DFT-r2SCAN run on intermetallic Y3Ir2Pd in Cmmm, neutral Ir vacancy (V_Ir), periodic cell with 24 atoms finished: DOS within ~0.4 eV of EF = 0.466 states/eV per atom
TM run on RuIr3 in I4/mmm, Co substituting for Ir (site 2 of 2), 1 in 24 finished: DOS within ~0.4 eV of EF = 0.915 states/eV per atom, DOS spin polarization near EF = -0.80 %, total magnetic moment per cell = 1.967 μ_B, maximum spin magnetic moment on a single atom = 1.486 μ_B
DFT-HSE06 run on CoNi4Cu3 in P3m1, (11-20) surface, 6.2 Å film finished: DOS within ~0.2 eV of EF = 0.258 states/eV per atom, DOS spin polarization near EF = 3.59 %, maximum spin magnetic moment on a single atom = 2.177 μ_B
DFT-r2SCAN run on SrScPd2Al in I-4m2, (100) surface, 8.5 Å film finished: γ_surf = 1.08 J/m^2
DFT-r2SCAN run on Ag2GeS2Te in Cmc21 finished: hole effective mass (harmonic mean over directions) = 0.231 m_0
DFT-r2SCAN run on barium silver fluoride BaAgF6 in C2/m, (010) facet, thickness t = 11.5 Å finished: γ_surf = 0.22 J/m^2
DFT-r2SCAN run on intermetallic Ir2Pt, slab model of the (010) surface, t ≈ 12 Å, outermost Ir atoms replaced with Rh finished: computed band-gap energy = 0.00 eV
optB88-vdW run on intermetallic Mg2LaPd2 (100) in I4/mmm, thickness t = 4.1 Å finished: vacuum work function = 3.49 eV
DFT-PBEsol run on 3R-CuInO2, Fe-for-In substitution (Fe_In), substitution level 1/7 finished: total magnetic moment per cell = 5 μ_B, maximum spin magnetic moment on a single atom = 3.932 μ_B
r2SCAN+SOC run on intermetallic MgGa (11-20) in P-6m2, thickness t = 9.5 Å finished: vacuum work function = 3.34 eV
DFT-HSE06 run on magnesium silicide Mg2Si in P-62m, Al-for-Si substitution (Al_Si) (site 2 of 2), substitution level 1/18 finished: DOS within ~0.4 eV of EF = 0.153 states/eV per atom
SOGGA11-X run on indium aluminum phosphide InAl5P6 in C222 finished: computed largest energy gap near the Fermi level = 4.138 eV, computed E_LUMO − E_HOMO = 4.138 eV
r2SCAN+D3(BJ)-ATM run on Pt3Se4Te2 in Cm, sheet, 2 layers finished: cleavage energy Ecl = 0.40 J/m^2
MS0 run on CdGa4Sb4S (11-20) in R3m, thickness t = 8.6 Å finished: computed smallest direct gap = 1.234 eV
DFT-r2SCAN run on intermetallic CoPt4Zn (110) in P4/mmm, thickness t = 3.9 Å finished: vacuum work function = 5.29 eV
DFT-HSE06 run on indium aluminum phosphide InAlP2 in Aem2, Sn-for-In substitution (Sn_In) (site 1 of 2), substitution level 1/8 finished: computed largest energy gap near the Fermi level = 1.627 eV, computed E_LUMO − E_HOMO = 0.000 eV [experiment: Al0.5In0.5P (alloy, F-43m): smallest direct gap 2.69 eV (film, 5 K)]
MS0 run on Ti3Fe8Al in R3m, neutral Fe vacancy (site 2 of 4), 36-atom cell, from the pure elements (remark: doubtful: it includes the strain energy of another functional's geometry) finished: formation enthalpy = 2.36 eV
SOGGA run on Hf3Zr3Ga2O2 in Cm finished: average volume per atom = 16.1 Å³/atom
DFT-HSE06 run on intermetallic BaSr4Ca in P4/mmm finished: computed band-gap energy = 0.00 eV
DFT-PBEsol run on thortveitite-type Sc2Ge2O7, Pb-for-Sc substitution (Pb_Sc), 12.5% Pb substitution finished: computed largest energy gap near the Fermi level = 2.831 eV, computed E_LUMO − E_HOMO = 0.106 eV
optB88-vdW run on barium strontium indium oxide Ba2SrInO in P4/mmm, neutral In vacancy (V_In), periodic cell with 40 atoms finished: DOS within ~0.4 eV of EF = 0.595 states/eV per atom
DFT-PBEsol run on intermetallic MgHf12In3 in P4/mmm finished: formation energy from the elements = -0.12 eV per atom
DFT-HSE06 run on BaAlGe in P63/mmc, neutral Ge vacancy, 48-atom cell, from the pure elements (remark: doubtful: it includes the strain energy of another functional's geometry) finished: formation enthalpy = 2.58 eV
DFT-r2SCAN run on SrMnF5 in C2/c (remark: not the ground state) finished: a-axis length = 9.346 Å, lattice constant b = 6.567 Å, c-axis length = 8.150 Å